We ran DFT-PBEsol on a two-dimensional crystal of ordered ReTe1.5S0.5 and found that its ΔE_f is -0.07 eV per atom.
We ran DFT-PBE on CHf4NS2 (space group P312, trigonal) and found that its V/N is 14.7 Å³ per atom.
When Ga4TeSeS2 (space group Fmm2) (-1.5% uniaxial strain along [001], other dimensions held) is calculated with DFT-r2SCAN, the avg. NN distance r_NN is 2.535 Å, the smallest first-neighbour distance of sulfur is 2.304 Å and the maximum first-shell S–neighbour separation r_max is 2.304 Å.
When tetragonal O3SrTi (space group I4/mcm, tetragonal) is calculated with DFT (LDA) (remark: without LO-TO splitting), the maximum zone-center phonon frequency (no LO-TO splitting) is 857 cm-1. In the lab, O3SrTi (cubic perovskite, Pm-3m) shows a highest zone-centre phonon of 546 cm⁻¹ (earlier experimental reports).
When SiWO5 (space group Pm) is calculated with rev-vdW-DF2 (remark: doubtful), the average electron effective mass is 2.17 m₀.
When AlGa2N4Sc (space group R3m, rhombohedral) ((0001) in-plane biaxial strain of +1.6%, no out-of-plane cell relaxation) is calculated with DFT-PBE, the calculated band gap E_g is 1.21 eV.
We ran EAM (force field) on Co3Fe2Ni3 (space group P-4m2, tetragonal) and found that its bulk modulus K is 160 GPa.
We ran PET-OMat-S (machine-learned potential) on C1b AuMnSn and found that its ΔE_f is -0.08 eV per atom.
We ran DFT-r2SCAN on ordered Ge0.875Si0.125 (space group Cmm2, orthorhombic) ((001) biaxial strain, ε = +1%) and found that its calculated smallest direct gap is 0.193 eV.
We ran DFT-PBE on scheelite-type KO4Tc (pressurized to 9 GPa) and found that its lowest q = 0 optical phonon frequency ν_opt (minus sign if imaginary) is 82.33 cm-1.
When BiSb7 (space group R3m) is calculated with r2SCAN+D3(BJ), the V/N is 31.4 Å³ per atom.
We ran DFT-PBE on Al2IrRh (space group P4/mmm, tetragonal) and found that its ΔE_f is -1.00 eV per atom.
When a two-dimensional crystal of S4Se2W3 (under an in-plane biaxial strain of -1.2%) is calculated with DFT-r2SCAN (remark: doubtful), the average electron effective mass is 0.34 m₀.
When ordered In0.5Ga0.5N (space group P-4m2, tetragonal) is calculated with PBE+D3(BJ) (remark: doubtful: the gap is so narrow that the bands may be inverted), the average electron effective mass is 0.04 m₀.
When C36 TiCo2 (space group P63/mmc) (+2% uniaxial strain along [0001], other dimensions held) is calculated with DFT-PBEsol, the magnetic moment per atom is 0.20 Bohr magnetons per atom.
When galena (PbS) (space group Fm-3m) (+1.2% shear strain between [001] and [110]) is calculated with DFT-PBE (remark: without LO-TO splitting), the maximum zone-center phonon frequency (no LO-TO splitting) is 48 cm-1. Experimentally, unstrained PbS (Fm-3m) has a highest zone-centre phonon of 65 cm⁻¹ (at 300 K).
We ran MS2 on a two-dimensional crystal of Se2SnTe2Zr and found that its DOS near E_F (about ±0.2 eV) is 0.261 states/eV per atom.
When Ge3Si2Ta (space group P3m1, trigonal) is calculated with DFT-PBEsol, the ΔE_f is 0.45 eV per atom.
We ran SevenNet-l3i5 (machine-learned potential) on AlSi6SnZr10 (space group P-31m, trigonal) and found that its bulk modulus K is 122 GPa.
When HgS4SnZn (space group I-4, tetragonal) (uniaxial strain ∥ [110]: -3%) is calculated with PET-OMat-S (machine-learned potential), the V/N is 25.1 Å³ per atom.
We ran PW91 on As2Cu4K (space group R-3m, rhombohedral) ((0001) biaxial strain, ε = +3%) and found that its DOS near E_F (about ±0.2 eV) is 0.341 states/eV per atom, its strain energy per atom is 17.71 meV per atom and its average in-plane stress (tensile positive) is 4.800 GPa.
When ZrTa3Si4 (space group Pmm2) is calculated with DFT-PBE, the V/N is 16.6 Å³ per atom.
When C2Ge2Si3Zr (space group P3m1, trigonal) (pressurized to 10 GPa) is calculated with DFT-PBE, the calculated band gap E_g is 0.00 eV.
When MoSiV (space group F-43m, cubic) is calculated with MACE-MPA-0 (machine-learned potential) (remark: without LO-TO splitting), the maximum zone-center phonon frequency (no LO-TO splitting) is 258 cm-1.
We ran DFT-PBEsol on Ni2In-type Co2Ge (pressurized to 4.5 GPa) and found that its calculated band gap E_g is 0.00 eV. In the lab, Co2Ge (hexagonal, P63/mmc) at ambient pressure shows a band gap of 0 eV (metallic, no gap).
We ran DFT-PBE on N3Sc2Y (space group Cmcm, orthorhombic) (uniaxial strain ∥ [010]: -0.75%) and found that its lattice parameter a is 11.55 Å, its b is 6.547 Å, its unit-cell edge length c is 4.681 Å, its density ρ is 4.144 g/cc, its avg. NN distance r_NN is 2.161 Å and its smallest first-neighbour distance of nitrogen is 2.119 Å.
We ran SevenNet-0 (machine-learned potential) on Al3Ni (space group Pm-3m, cubic) and found that its shear modulus (VRH average) is 20.51 GPa, its isotropic Young's modulus in the Voigt–Reuss–Hill (VRH) scheme is 57.74 GPa, its elastic stiffness constant C11 is 134.1 GPa, its elastic stiffness constant C12 is 89.05 GPa, its elastic stiffness constant C44 is 19.28 GPa and its ν (Hill average) is 0.407. In experiments on Al3Ni (Pnma), the Young's modulus is 143 GPa.
We ran rev-vdW-DF2 on WSeTe (space group P-6m2) (-1.5% biaxial strain in the (0001) plane) and found that its hole effective mass m_h* harmonically averaged over directions is 0.662 m₀, its strain energy per atom is 6.429 meV per atom and its average in-plane stress (tensile positive) is -2.974 GPa.
We ran DFT-r2SCAN on CrMoN2 (space group P-3m1) (P-3m1 order with 62% unlike pairs) (remark: doubtful: it includes the strain energy of another functional's geometry) and found that its ΔE relative to the Cm configuration is 4.141 meV per atom.
When S3W (space group Pm-3m, cubic) is calculated with DFT-r2SCAN (remark: doubtful: it includes the strain energy of another functional's geometry), the ΔE_f is -0.04 eV per atom.
We ran PBE+D3(BJ) on S3Sb2 (space group C2/m, monoclinic) ((001) biaxial strain, ε = -1.5%) (remark: doubtful) and found that its static relative permittivity is 42.4. Measurements on unstrained S3Sb2 (Pnma) find a static permittivity of 180 (along c).
We ran MACE-MPA-0 (machine-learned potential) on BaO6SrZr2 (space group Pmm2, orthorhombic) and found that its bulk modulus K is 143 GPa.